DFT results

formula	space group	theory	remark	bulk modulus B [GPa]	observed
KHI2	I4/mcm, No. 140	vdW-DF3-opt1	-	14	-
ordered Ga0.25In0.5Al0.25N	I-4, No. 82	r2SCAN meta-GGA	-	170	-
Ni4Ag	R-3m, No. 166	PET-OMat-S (machine-learned potential)	-	169	-
Zr3Se2S	R32, No. 155	DFT (PBEsol)	-	138	-
NiZn8	I4/mmm	PET-OMat-S (machine-learned potential)	-	84	-
IrTaO4	I41md, No. 109	SevenNet-l3i5 (machine-learned potential)	-	249	-
InCdBiBr4Cl2	C2, No. 5	DFT (PBEsol)	-	17	-
MgTiIrGa	F-43m, No. 216	DFT-LDA	-	172	-
NiTe2	Pa-3	DFT (PBEsol)	-	94	NiTe2 (P-3m1): bulk modulus = 53.3 GPa (synchrotron powder XRD at room temperature)
ordered WSi0.5Ge0.5	P2/m, No. 10	DFT (PBEsol)	-	216	-
Ca2AgAuP2	C2/m, No. 12	PET-MAD-S 1.6 (machine-learned potential)	-	68	-
ordered In0.75Ga0.25Se0.75S0.25	Cm, No. 8	SevenNet-0+D3(BJ) (machine-learned potential)	-	30	-
TiCu2Ir	Pmm2, No. 25	DFT (PBEsol)	-	196	-
LiAuTe	F-43m	PET-MAD-S 1.6 (machine-learned potential)	-	56	-
ZrTi4VN6	R3	DFT (PBEsol)	-	293	-
HfZrTa2Si2	I4mm	PET-OMAD-S (machine-learned potential)	-	155	-
SrPbCu2As2	P-3m1, No. 164	PET-OMat-S (machine-learned potential)	-	61	-
ordered Cd0.5Hg0.5S0.25Se0.5Te0.25	C2, No. 5	Stillinger-Weber (force field)	-	52	-
Hf6W3Pd2Au	Cmmm	DFT (PBEsol)	-	173	-
GeVAsO6	P312	PET-OMat-S (machine-learned potential)	doubtful: the cell is unstable against strain in DFT	104	-
Zr3S5Te	P31m, No. 157	rVV10	-	33	-
ordered Cd0.4Hg0.2Zn0.4Te	R3m, No. 160	DFT (PBEsol)	-	44	-
CdZn5STe5	Cm, No. 8	DFT (PBEsol)	-	51	-
LiZnH3	R-3c, No. 167	optB88-vdW	-	25	-